First-principles data

MgY2HfO6 (P21/c), (010) surface, 8.5 Å film by r2SCAN+D3(BJ) -> valence band maximum below the vacuum level 6.03 eV
ordered Cd0.8Zn0.2Te (Cm, No. 8), (010) facet, 9.0 Å thick by DFT-HSE06 -> valence band maximum below the vacuum level 5.78 eV
LiAgGa2S4 (I-42m, No. 121), germanium on the gallium site (Ge_Ga), sublattice concentration 1/8 by DFT-PBEsol (remark: doubtful) -> net spin magnetic moment per cell 0.110 μB, highest spin magnetic moment among all atomic sites 0.021 μB
niobium ditelluride (P6_3/mmc, No. 194), 2D form, number of layers: 3 by HISS -> calculated band gap 0.00 eV [experiment: bulk NbTe2 (C2/m): band gap 0 eV (a metal, no gap)]